Calculated properties

r²SCAN+D3(BJ) gives barium bismuth oxide (BaBi₂O₄) (space group C2/m) an atomic volume of 19 A^3/atom.
r2SCAN meta-GGA predicts that Ga₄N₃As (space group Cm) has an atomic volume of 14 A^3/atom.
DFT (PBEsol) gives MnPdNi₂ intermetallic (space group C2/m) an atomic volume of 12 A^3/atom.
r2SCAN meta-GGA predicts that Cs2FeGeTe4 (space group I-42m) has an atomic volume of 38 A^3/atom.
rev-vdW-DF2 predicts that Ca₂In intermetallic (space group I4/mmm) has an atomic volume of 32 A^3/atom. Experiment gives Ca2In (Pnma) a volume of 32.53 Å³/atom (diffraction).
vdW-DF-cx predicts that hexagonal La₂O₃ (+1% uniaxial strain along [1-100]) has an atomic volume of 16 A^3/atom. Experiment gives unstrained La2O3 (Ia-3) a volume of 18.62 Å³/atom (diffraction).
DFT (PBEsol) gives ScRbGeBr₅Cl (space group P1) an atomic volume of 35 A^3/atom.
LAK gives Zn2SSe (space group P-4m2) (+2.4% biaxial strain in the (001) plane) an atomic volume of 22 A^3/atom.
SevenNet-0 (machine-learned potential) predicts that cadmium lead oxide (CdPbO₃) (space group R3̄) has an atomic volume of 15 A^3/atom.
CHGNet 0.3.0+D3(BJ) (machine-learned potential) gives sodium gold cobalt oxide (Na₂AuCoO₄) (space group Cm) (+0.75% biaxial strain in the (100) plane) (remark: doubtful: it relaxed to a cell whose proportions differ from the given one's by over 8%) an atomic volume of 14 A^3/atom.
DFT (PBEsol) predicts that PrOF (space group P4/nmm) has an atomic volume of 13 A^3/atom.
r²SCAN+D4 gives CdLi₂Cl₂Br₂ (space group Cmmm) an atomic volume of 22 A^3/atom.
r2SCAN meta-GGA predicts that Ga₄In₂AuAgLa₂ (space group C2) has an atomic volume of 22 A^3/atom.
EAM (force field) gives Au₃Cu intermetallic (space group I4/mmm) (-2.4% biaxial strain in the (100) plane) an atomic volume of 15 A^3/atom. When unstrained Au3Cu (Pm-3m) is measured, the volume is 15.58 Å³/atom (diffraction).
DFT (PBEsol) predicts that Rb2NaInCl4 (space group P2/m) has an atomic volume of 31 A^3/atom.
DFT (PBEsol) predicts that MoSi2-type PdTi₂ (+1.5% biaxial strain in the (110) plane) has an atomic volume of 16 A^3/atom. Experimentally, unstrained PdTi2 (I4/mmm) has a volume of 16.00 Å³/atom (diffraction).